Computed values

Task: estimate the vdW-DF2 result for BaMn2As2 in I4/mmm.
Answer: lattice parameter a 4.208 Å and c-axis length 13.882 Å
In the lab, BaMn2As2 (I4/mmm) shows a = 4.154, c = 13.415 Å (tetragonal ThCr2Si2-type, 10 K, neutron powder diffraction).

Q: What does r2SCANh give for lithium tungstate (Li₂WO₄) in R-3, #148?
A: The lattice parameter a is 14.306 Å and the c-axis length is 9.533 Å.
As measured, Li2WO4 (R-3) has a = 14.361 Å (trigonal, 300 K, powder XRD).

Q: What does BEEF-vdW give for CuFeS2 in I-42d?
A: The lattice parameter a is 5.320 Å and the c-axis length is 10.496 Å.
In experiments on it, a = 5.289, c = 10.423 Å (chalcopyrite).

Task: estimate the r2SCAN result for Zn2Mo3O8 in P63mc.
Answer: lattice parameter a 5.769 Å and c-axis length 9.933 Å
Measurements on Zn2Mo3O8 (P63mc) find a = 5.776 Å (synchrotron powder diffraction).

Q: What does BEEF-vdW give for lutetium monosilicide (LuSi) in Cmcm, #63?
A: The lattice parameter a is 4.155 Å, the unit cell dimension b is 10.273 Å and the c-axis length is 3.752 Å.
In experiments on it, a = 4.15, c = 3.75 Å (on the paper's own axes).

Q: What does r2SCAN give for LaNiO₂ in P4/mmm, #123?
A: The lattice parameter a is 3.955 Å and the c-axis length is 3.359 Å.
In experiments on LaNiO2 (P4/mmm), a = 3.958, c = 3.363 Å (infinite-layer tetragonal, 300 K, powder XRD).

Q: What does vdW-DF2 give for cesium silver indium chloride double perovskite?
A: The lattice parameter a is 10.816 Å.
In the lab, it shows a = 10.469 Å (213 K, diffraction).

Q: What does PBE give for c-indium oxide?
A: The lattice parameter a is 10.288 Å.
In experiments on it, a = 10.117 Å (cubic bixbyite, single crystal, flux-grown).